According to SOGGA, Sn$_2$BaO$_5$ (C2/m, #12) (remark: doubtful: it includes the strain energy of another functional's geometry) has an E$_{form}$ of -2.02 eV/atom.

According to HISS, Al$_3$Rh$_2$Ru (P$\bar{3}$m1, #164) has a cell volume per atom of 12.9 Å³ per atom.

At the r²SCAN+D3(BJ)-ATM level, Si$_2$C$_3$ (Imma, #74) shows a cell volume per atom of 11.1 Å³ per atom.

At the HSE06 level, ordered Hf$_{0.5}$Ti$_{0.5}$NiSi (R3m, #160) (-1% equibiaxial strain in (0001)) shows a computed band gap E$_g$ of 0.94 eV.

At the PBEsol+D3(BJ) level, LuI$_3$ (P6$_3$/m, #176) (strained +5.4% in shear between [0001] and [11$\bar{2}$0]) (remark: doubtful: the differences between the cells may be largely numerical noise or rounding) shows an electron effective mass m* of 0.72 mₑ.

According to HLE17, Al$_5$Sb$_3$Se$_3$ (Pmm2, #25) (+0.8% [010] uniaxial strain) has a computed E$_g$^dir of 1.442 eV.

According to r2SCAN, Ru$_3$W (Imm2, #44) has a DOS near E$_F$ (about ±0.2 eV) of 0.788 states/eV per atom and an average electron speed at the Fermi level of 4.959 10⁵ m/s.

When CBrN (Pmmn) at ambient pressure is measured, the highest zone-centre phonon is 2190 cm⁻¹ (polycrystal, 78 K, Raman). At the vdW-DF3-opt1 level, CBrN (P4/nmm, #129) (external pressure of 1 GPa) (remark: without LO-TO splitting) shows a highest-frequency Γ mode without LO–TO splitting of 2206 cm-1.

At the MS2 level, CuPtPTe$_2$ (Cmc2$_1$, #36) (remark: doubtful: it includes the strain energy of another functional's geometry) shows an E$_{form}$ of -0.21 eV/atom.

At the rev-vdW-DF2 level, TiSe$_2$ (P6$_3$mc, #186) (under biaxial strain of +1.6% in the (0001) plane, other dimensions fixed) shows an energy difference ΔE with respect to the unstrained lattice of 3.780 meV atom⁻¹ and a mean in-plane normal stress in the tension-positive convention of 1.938 GPa.

At the PBEsol level, MoTiCSi (R3m) (at 3 GPa) shows a DOS near E$_F$ (about ±0.2 eV) of 0.789 states/eV per atom and an average electron speed at the Fermi level of 3.534 10⁵ m/s.

In the lab, unstrained AlYO3 (P63/mmc) shows a volume of 12.34 Å³/atom (diffraction). At the PBEsol level, AlYO$_3$ (Pnma, #62) (-0.5% equibiaxial strain in (001)) shows a cell volume per atom of 10.1 Å³ per atom.